Computed values

PBEsol predicts that AgNaTa₂O₆ in Amm2, orthorhombic has a lowest ω_opt(Γ) (< 0 if imaginary) of 15.34 cm⁻¹, an average high-frequency dielectric constant of 5.929 and a long-wavelength index of refraction (isotropic average) of 2.435.

r2SCAN gives Sn₂SSeTe₂ in P2, monoclinic (remark: doubtful: it includes the strain energy of another functional's geometry) a ΔEf of -0.22 eV atom⁻¹.

HSE06+D3(BJ) gives C₁₆H₈F₂N₂O₂ in P2₁/c, monoclinic a calculated bandgap energy of 1.59 eV. Experimentally, C16H8F2N2O2 (P21/c) has an optical gap of 1.66 eV (film, 20 nm, UV-vis absorption).

HSE06 predicts that SrPdIn in P6̄2m, hexagonal has a lowest ω_opt(Γ) (< 0 if imaginary) of 49.98 cm⁻¹.

r2SCAN predicts that Pb4ZnSeTe4 in Cm has an electron effective mass m* of 0.29 m₀.

r2SCAN gives MgScNO in Pbcm, orthorhombic (external pressure of 4.5 GPa) (remark: doubtful) a hole conductivity effective mass (directional harmonic mean) of 0.509 m₀.

r2SCAN gives CsTlNaYCl6 in F-43m a ρ of 3.663 g/cm3, an average nearest-neighbor distance of 2.853 Å, an a of 10.63 Å and an avg. NN distance at the Tl site (12 neighbors) of 3.757 Å.

OFR2 predicts that Ta₈Ru₃Cu₅ in P4mm, tetragonal has a N(E) within ~0.4 eV of EF of 0.546 states/eV per atom.

SG4 gives Cu₈In₂Sb in C2/m, monoclinic a N(E) within ~0.4 eV of EF of 0.261 states/eV per atom.

B3LYP gives Cs₄Ca₄AsPSb₂ in Ama2, orthorhombic a calculated bandgap energy of 2.64 eV.

HSE06 gives BaGa₂B₂S₇ in R32, rhombohedral a calculated bandgap energy of 2.89 eV.

PET-MAD-S 1.6 (machine-learned potential) predicts that Ga₂Sb₂Se₃Te₃ in Imm2, orthorhombic (remark: doubtful: it relaxed to a cell whose proportions differ from the given one's by over 8%) has a cell volume per atom of 27.0 Å³/atom.